Benchmark for Li2Te2O5 (Pccn)

### Volume
| source | value | notes |
|---|---|---|
| r2SCAN meta-GGA | 14.42 Å³/atom | calculated |
| lab | 14.24 Å³/atom | diffraction |